First-principles data

[r2SCAN] Ni3ZnO7 in R-3, No. 148: volume = 10.1 A^3/atom
[HSE06] PbZn2CdSSe3 in Pmm2, No. 25: volume = 27.3 A^3/atom
[HSE06] BaLaS2F in P4/nmm, No. 129: volume = 26.1 A^3/atom
[PBEsol] Nb4RuIrCo6 in P2/m, No. 10: volume = 13.0 A^3/atom
[r2SCAN] Sc2FePd in P4/mmm, No. 123: volume = 16.3 A^3/atom
[HISS] vanadium dioxide in C2/m, No. 12: volume = 10.2 A^3/atom; vs expt.: VO2 (P21/c): volume 9.79 Å³/atom (diffraction)
[HSE12s] PtAu in Pmmn, No. 59: volume = 16.3 A^3/atom
[HSE06] Mg3SnSTeSe2 in Cm, No. 8: volume = 23.0 A^3/atom
[PBEsol] PtPdNi2SiGe3 in Pm: volume = 14.3 A^3/atom
[PBEsol] Na2ZnSnSSe3 in Cm, No. 8: volume = 24.8 A^3/atom
[LDA] Ti3SnC in Pm-3m, No. 221: volume = 14.4 A^3/atom
[PET-OMAD-S (machine-learned potential)] Sc4AsTeSe3 in Cm, No. 8: volume = 22.6 A^3/atom
[r2SCAN] NiNbGe2 in P4/nmm, No. 129: volume = 14.8 A^3/atom
[r2SCAN] Ca2CdBi2 in Cmc2_1, No. 36: volume = 31.5 A^3/atom
[HSE06] BaNiSi2 in P2_1/m, No. 11: volume = 20.2 A^3/atom
[PBEsol] L21 Ni2CuSb: volume = 12.8 A^3/atom